Computed values

| Compound | Symmetry | Method | Remark | Result | experiment |
|---|---|---|---|---|---|
| ordered Rb$_{0.5}$K$_{0.5}$Ba$_{0.5}$Sr$_{0.5}$I$_{3}$ | R3, No. 146 | MACE-MPA-0 (machine-learned potential) | - | C44 5.05 GPa; highest Γ-point phonon frequency of the simulation cell 110.3 cm⁻¹; ΔE$_{mix}$ vs. R3 K$_{2}$BaSrI$_{6}$ and R3 Rb$_{2}$BaSrI$_{6}$ 1.141 meV per atom; ν$_{H}$ 0.364; longitudinal wave velocity of the polycrystalline aggregate 2.321 km/s; aggregate shear-wave velocity V$_{S}$ 1.072 km/s | - |
| ordered W$_{0.375}$Mo$_{0.625}$ | P$\bar{4}$m2, No. 115 | PET-OMAD-S (machine-learned potential) | - | C44 92.58 GPa; ν$_{H}$ 0.333; longitudinal wave velocity of the polycrystalline aggregate 5.446 km/s; aggregate shear-wave velocity V$_{S}$ 2.723 km/s; θ$_{D}$ from the mean sound velocity 364.9 K | - |
| ordered W$_{0.5}$Mo$_{0.5}$Rh | P4/mmm, No. 123 | PET-OMAD-S (machine-learned potential) | - | C44 170.0 GPa; ν$_{H}$ 0.274; longitudinal wave velocity of the polycrystalline aggregate 5.682 km/s; aggregate shear-wave velocity V$_{S}$ 3.172 km/s; θ$_{D}$ from the mean sound velocity 432.7 K | - |
| In$_{5}$Ga$_{2}$P$_{3}$As$_{4}$ | R3m, No. 160 | GGA-PBEsol | - | C44 27.73 GPa; ν$_{H}$ 0.287; calculated Vickers hardness (empirical relation) 4.662 GPa; longitudinal wave velocity of the polycrystalline aggregate 4.476 km/s; aggregate shear-wave velocity V$_{S}$ 2.446 km/s; θ$_{D}$ from the mean sound velocity 276.2 K | - |
| YAu$_{5}$ | P6/mmm, No. 191 | MACE-MPA-0 (machine-learned potential) | - | C44 14.87 GPa; ν$_{H}$ 0.388; longitudinal wave velocity of the polycrystalline aggregate 3.141 km/s; aggregate shear-wave velocity V$_{S}$ 1.344 km/s; θ$_{D}$ from the mean sound velocity 164.3 K | - |
| SrCaNI | P-6m2 | PET-OMat-S (machine-learned potential) | - | C44 22.11 GPa; ν$_{H}$ 0.251; longitudinal wave velocity of the polycrystalline aggregate 4.285 km/s; aggregate shear-wave velocity V$_{S}$ 2.472 km/s; θ$_{D}$ from the mean sound velocity 278.5 K | - |
| MgAg2GeS4 | P-42m | PET-OMAD-S (machine-learned potential) | - | C44 26.98 GPa; ν$_{H}$ 0.362; longitudinal wave velocity of the polycrystalline aggregate 4.567 km/s; aggregate shear-wave velocity V$_{S}$ 2.124 km/s; θ$_{D}$ from the mean sound velocity 255.0 K | - |
| Cd$_{2}$InBiO$_{6}$ | R3, No. 146 | MACE-MPA-0 (machine-learned potential) | - | C44 48.10 GPa; ν$_{H}$ 0.334; longitudinal wave velocity of the polycrystalline aggregate 5.011 km/s; aggregate shear-wave velocity V$_{S}$ 2.501 km/s; θ$_{D}$ from the mean sound velocity 347.9 K | - |
| Ti$_{2}$Pt$_{2}$InSb | I$\bar{4}$2d, No. 122 | PET-OMat-S (machine-learned potential) | - | C44 60.26 GPa; ν$_{H}$ 0.324; longitudinal wave velocity of the polycrystalline aggregate 4.470 km/s; aggregate shear-wave velocity V$_{S}$ 2.280 km/s; θ$_{D}$ from the mean sound velocity 279.5 K | - |
| Cs$_{2}$SnCl$_{4}$I$_{2}$ | I4/mmm, No. 139 | PET-OMat-S+D3(BJ) (machine-learned potential) | - | C44 6.94 GPa; highest Γ-point phonon frequency of the simulation cell 267.4 cm⁻¹; ν$_{H}$ 0.274; longitudinal wave velocity of the polycrystalline aggregate 2.307 km/s; aggregate shear-wave velocity V$_{S}$ 1.288 km/s; θ$_{D}$ from the mean sound velocity 129.5 K | - |
| CaAg3Ga2 | P6/mmm | PET-OMat-S (machine-learned potential) | - | C44 23.89 GPa; ν$_{H}$ 0.324; longitudinal wave velocity of the polycrystalline aggregate 3.881 km/s; aggregate shear-wave velocity V$_{S}$ 1.983 km/s; θ$_{D}$ from the mean sound velocity 241.7 K | - |
| Ag$_{2}$ZnSnTe$_{4}$ | I$\bar{4}$, No. 82 | GGA-PBEsol | - | C44 22.05 GPa; ν$_{H}$ 0.347; longitudinal wave velocity of the polycrystalline aggregate 3.353 km/s; aggregate shear-wave velocity V$_{S}$ 1.625 km/s; θ$_{D}$ from the mean sound velocity 172.7 K | - |
| MnFe$_{2}$Co$_{3}$ | P4/mmm, No. 123 | MEAM (force field) | - | C44 133.2 GPa; ν$_{H}$ 0.350; longitudinal wave velocity of the polycrystalline aggregate 5.931 km/s; aggregate shear-wave velocity V$_{S}$ 2.849 km/s; θ$_{D}$ from the mean sound velocity 421.8 K | - |
| TiNiCuAl | F$\bar{4}$3m, No. 216 | HSE12s | - | C44 107.6 GPa; ν$_{H}$ 0.303; longitudinal wave velocity of the polycrystalline aggregate 6.370 km/s; aggregate shear-wave velocity V$_{S}$ 3.388 km/s; θ$_{D}$ from the mean sound velocity 480.4 K | - |
| Cu2ZnGeSe4 | I-4 | PET-OMat-S (machine-learned potential) | - | C44 38.02 GPa; ν$_{H}$ 0.301; longitudinal wave velocity of the polycrystalline aggregate 4.279 km/s; aggregate shear-wave velocity V$_{S}$ 2.282 km/s; θ$_{D}$ from the mean sound velocity 268.7 K | Cu2ZnGeSe4 (I-42m): Debye temperature = 260 K (polycrystal, from elastic constants, from ultrasonic pulse-echo speeds of sound) |
| MnPb$_{2}$ | I4/mcm, No. 140 | PET-OMat-S (machine-learned potential) | not the ground state | C44 20.13 GPa; highest Γ-point phonon frequency of the simulation cell 146.4 cm⁻¹; ν$_{H}$ 0.267; longitudinal wave velocity of the polycrystalline aggregate 2.624 km/s; aggregate shear-wave velocity V$_{S}$ 1.481 km/s; θ$_{D}$ from the mean sound velocity 170.1 K | - |
| ordered Ga$_{0.8}$Al$_{0.2}$P | I$\bar{4}$, No. 82 | GFN1-xTB (tight binding) | - | C44 47.21 GPa; ν$_{H}$ 0.272; calculated Vickers hardness (empirical relation) 5.626 GPa; longitudinal wave velocity of the polycrystalline aggregate 5.885 km/s; aggregate shear-wave velocity V$_{S}$ 3.293 km/s; θ$_{D}$ from the mean sound velocity 387.9 K | - |
| Ba$_{3}$CoN$_{2}$O | P4/mmm, No. 123 | SevenNet-0 (machine-learned potential) | - | C44 13.82 GPa; ν$_{H}$ 0.330; longitudinal wave velocity of the polycrystalline aggregate 3.630 km/s; aggregate shear-wave velocity V$_{S}$ 1.828 km/s; θ$_{D}$ from the mean sound velocity 217.7 K | - |
| L12 TiZn$_{3}$ | Pm$\bar{3}$m, No. 221 | GGA-PBEsol | - | C44 87.34 GPa; ν$_{H}$ 0.309; longitudinal wave velocity of the polycrystalline aggregate 5.117 km/s; aggregate shear-wave velocity V$_{S}$ 2.688 km/s; θ$_{D}$ from the mean sound velocity 369.3 K | - |
| Ca$_{2}$MgGa$_{3}$ | R$\bar{3}$m, No. 166 | PET-MAD-S 1.6 (machine-learned potential) | - | C44 27.89 GPa; ν$_{H}$ 0.222; longitudinal wave velocity of the polycrystalline aggregate 4.621 km/s; aggregate shear-wave velocity V$_{S}$ 2.764 km/s; θ$_{D}$ from the mean sound velocity 325.2 K | - |
| Mg5S4Te | I-4m2 | SevenNet-0 (machine-learned potential) | - | C44 19.57 GPa; ν$_{H}$ 0.339; longitudinal wave velocity of the polycrystalline aggregate 5.184 km/s; aggregate shear-wave velocity V$_{S}$ 2.558 km/s; θ$_{D}$ from the mean sound velocity 292.2 K | - |
| BaAuZnIn | R3m, No. 160 | PET-OMAD-S (machine-learned potential) | - | C44 12.55 GPa; ν$_{H}$ 0.348; longitudinal wave velocity of the polycrystalline aggregate 2.868 km/s; aggregate shear-wave velocity V$_{S}$ 1.384 km/s; θ$_{D}$ from the mean sound velocity 154.5 K | - |
| Pt$_{6}$Ge$_{2}$Si | P$\bar{6}$2m, No. 189 | MACE-MPA-0 (machine-learned potential) | - | C44 42.53 GPa; ν$_{H}$ 0.423; longitudinal wave velocity of the polycrystalline aggregate 3.897 km/s; aggregate shear-wave velocity V$_{S}$ 1.423 km/s; θ$_{D}$ from the mean sound velocity 193.5 K | - |
| Sr$_{2}$BiSbO$_{6}$ | R$\bar{3}$, No. 148 | SevenNet-l3i5 (machine-learned potential) | - | C44 43.17 GPa; highest Γ-point phonon frequency of the simulation cell 657.6 cm⁻¹; ν$_{H}$ 0.324; longitudinal wave velocity of the polycrystalline aggregate 5.296 km/s; aggregate shear-wave velocity V$_{S}$ 2.705 km/s; θ$_{D}$ from the mean sound velocity 363.3 K | - |
| AuGaTe$_{2}$ | I$\bar{4}$2d, No. 122 | AM05 | - | C44 25.48 GPa; ν$_{H}$ 0.342; longitudinal wave velocity of the polycrystalline aggregate 3.333 km/s; aggregate shear-wave velocity V$_{S}$ 1.635 km/s; θ$_{D}$ from the mean sound velocity 174.6 K | - |
| Ba$_{2}$Zn$_{2}$PSbF$_{2}$ | P4mm, No. 99 | PET-MAD-S 1.6 (machine-learned potential) | - | C44 34.45 GPa; ν$_{H}$ 0.264; longitudinal wave velocity of the polycrystalline aggregate 4.007 km/s; aggregate shear-wave velocity V$_{S}$ 2.270 km/s; θ$_{D}$ from the mean sound velocity 267.5 K | - |
| ScPdCuSn | F$\bar{4}$3m, No. 216 | BLYP | - | C44 40.57 GPa; ν$_{H}$ 0.413 | - |
| CaPdGa6 | P4/mmm | MACE-MPA-0 (machine-learned potential) | - | C44 24.09 GPa; ν$_{H}$ 0.330; longitudinal wave velocity of the polycrystalline aggregate 3.821 km/s; aggregate shear-wave velocity V$_{S}$ 1.923 km/s; θ$_{D}$ from the mean sound velocity 237.7 K | - |
| SrMgCu | P4/nmm, No. 129 | PET-OMAD-S (machine-learned potential) | - | C44 20.39 GPa; ν$_{H}$ 0.313; longitudinal wave velocity of the polycrystalline aggregate 3.543 km/s; aggregate shear-wave velocity V$_{S}$ 1.849 km/s; θ$_{D}$ from the mean sound velocity 209.9 K | - |
| SrCaAg2P2 | P-3m1 | PET-OMAD-S (machine-learned potential) | - | C44 33.34 GPa; ν$_{H}$ 0.251; longitudinal wave velocity of the polycrystalline aggregate 4.602 km/s; aggregate shear-wave velocity V$_{S}$ 2.653 km/s; θ$_{D}$ from the mean sound velocity 316.5 K | - |
| Fe$_{4}$Ga$_{3}$ | I4/mmm, No. 139 | PET-OMat-S (machine-learned potential) | - | C44 78.35 GPa; ν$_{H}$ 0.313; longitudinal wave velocity of the polycrystalline aggregate 4.751 km/s; aggregate shear-wave velocity V$_{S}$ 2.480 km/s; θ$_{D}$ from the mean sound velocity 351.6 K | - |
| Ti$_{2}$NiAu | P4mm, No. 99 | SevenNet-0 (machine-learned potential) | - | C44 40.09 GPa; ν$_{H}$ 0.419; longitudinal wave velocity of the polycrystalline aggregate 4.291 km/s; aggregate shear-wave velocity V$_{S}$ 1.599 km/s; θ$_{D}$ from the mean sound velocity 217.8 K | - |